{"compound": "Sc2Nb3Si4", "space_group": "Pnma", "method": "r²SCAN", "volume [Å³/atom]": 16.8}
{"compound": "cadmium(II) chloride", "space_group": "P-3m1", "lab value": "CdCl2 (R-3m): volume = 24.94 Å³/atom (diffraction)", "method": "r²SCAN+rVV10", "volume [Å³/atom]": 24.7}
{"compound": "Mg10Sb2Te7", "space_group": "R-3m", "method": "r²SCAN+rVV10", "volume [Å³/atom]": 26.1}
{"compound": "HfNi4Zn", "space_group": "F-43m", "method": "r²SCAN", "volume [Å³/atom]": 12.4}
{"compound": "Sc2B3C", "space_group": "Fmmm", "method": "r²SCAN", "volume [Å³/atom]": 9.5}
{"compound": "NaSr3GaAs2Te2", "space_group": "P21/c", "method": "r²SCAN+rVV10", "volume [Å³/atom]": 30.2}
{"compound": "Tl2CaSe2", "space_group": "P-3m1", "method": "rev-vdW-DF2", "volume [Å³/atom]": 30.6}
{"compound": "AgCuCdInS4", "space_group": "I-4", "method": "r²SCAN", "volume [Å³/atom]": 22.6}
{"compound": "Hf8Zr8C12F9", "space_group": "R3", "method": "r²SCAN", "volume [Å³/atom]": 13.0}
{"compound": "Sc2GeSe4", "space_group": "Fd-3m", "method": "r²SCAN+rVV10", "volume [Å³/atom]": 25.4}
{"compound": "AgHgCdInSe4", "space_group": "I-4", "method": "r²SCAN+rVV10", "volume [Å³/atom]": 28.1}
{"compound": "SbAsO4", "space_group": "P2_1/m", "lab value": "volume = 14.65 Å³/atom (diffraction)", "method": "HSE06", "volume [Å³/atom]": 16.3}